Compound	Space group	System	Method	Remark	Result	measured
Ta4Au	Fmmm	-1% biaxial strain in the (010) plane	r²SCAN	-	volume per atom 17.6 Å3/atom	-
indium niobate	No. 30	+1.2% isotropic strain within the (001) plane	r²SCAN	-	a-axis lattice constant 5.262 Å; b-axis lattice constant 4.889 Å; c 5.735 Å; mass density 6.116 g cm⁻³; nearest-neighbor distance averaged over all atoms 1.948 Å; shortest bond length from O to its first coordination sphere 1.879 Å	-
Zr2HfN3	Immm	-	vdW-DF-C09	-	volume per atom 11.8 Å3/atom	-
ZnIr₃W₂	No. 123	-	PET-OMat-S (machine-learned potential)	without LO-TO splitting	top zone-centre optical mode 213 cm^-1	-
rhombohedral Bi2Te3	R-3m	-	LDA	-	volume per atom 32.8 Å3/atom	volume 33.87 Å³/atom (diffraction)
ScSbSe₃	No. 11	-	r²SCAN	-	compression modulus 24 GPa	-
CdLiNaO₂	No. 156	-1.5% isotropic strain within the (112̄0) plane	GGA-PBEsol	doubtful	mean electronic dielectric constant ε_∞ 4.474; static refractive index n(0) averaged over directions 2.115	-
Zn₂HgSTe₂	No. 119	-	HSE	-	volume per atom 27.6 Å3/atom	-
Sc3AgGa2	P4/mmm	-	PET-OMAD-S (machine-learned potential)	-	lowest Γ-point phonon frequency excluding acoustic modes (imaginary reported as negative) 88.74 cm^-1	-
NiNb₂	No. 140	+2.4% isotropic strain within the (100) plane	r²SCAN	-	c 4.973 Å; mass density 8.502 g cm⁻³; nearest-neighbor distance averaged over all atoms 2.576 Å; shortest bond length from Ni to its first coordination sphere 2.487 Å; maximum first-shell bond length around nickel 2.672 Å; lattice strain perpendicular to the (100) planes -2.542 %	-
AgCo₂Sc	No. 123	-	r²SCAN	-	volume per atom 14.7 Å3/atom	-
RhKCs₂F₆	No. 225	-	HSE	-	calculated minimum direct energy gap 4.431 eV	-
alpha-PbO2	Pbcn	+0.5% uniaxial strain along [100]	GGA-PBEsol	-	total energy per atom referenced to zero strain 0.092 meV/atom; longitudinal stress in uniaxial tension (+) or compression (−) 0.435 GPa	-
RhFeBaP₂	No. 119	-	GGA-PBEsol	-	elastic tensor component C33 126.7 GPa; elastic tensor component C44 46.31 GPa; ν_VRH 0.251; polycrystalline longitudinal sound velocity 5.240 km/s; aggregate shear-wave velocity V_S 3.021 km/s; Debye temperature (elastic) 379.0 K	-
AgScBaS₂Te	No. 63	-	SevenNet-0 (machine-learned potential)	-	formation energy per atom -1.35 eV per atom	-
Mg₄GeTe₃S₂	No. 8	fixed Mg₄GeSe₃S₂ cell	r²SCAN	-	nearest-neighbor distance averaged over all atoms 2.578 Å; average nearest-neighbor distance at the 6-coordinate Te site 2.780 Å	-
GaMn₂C	No. 12	-	LDA	doubtful: it includes the strain energy of another functional's geometry	formation energy per atom -0.07 eV per atom	-
Zn₅S₃Te₂	No. 5	under uniaxial strain of +1.5% in the [010] direction	GGA-PBEsol	-	volume per atom 22.4 Å3/atom	-
BaMgPd2Ag2	P-3m1	-	r2SCAN-L	-	volume per atom 23.2 Å3/atom	-
Al₂ScSi	No. 119	-	r²SCAN	-	formation energy per atom -0.40 eV per atom	-
Sn₃Ge₂Si₇	No. 8	-	r²SCAN	-	volume per atom 23.7 Å3/atom	-
NiZn₂Si	No. 194	-	LDA	-	formation energy per atom -0.24 eV per atom	-
PbAl₄	No. 87	-	MACE-MPA-0 (machine-learned potential)	-	elastic tensor component C11 44.92 GPa; elastic tensor component C12 27.24 GPa; elastic tensor component C13 35.92 GPa; elastic tensor component C33 39.66 GPa; elastic tensor component C44 3.59 GPa	-
KAuTe	F-43m	-	LDA	-	volume per atom 27.3 Å3/atom	KAuTe (P63/mmc): volume 30.36 Å³/atom (diffraction)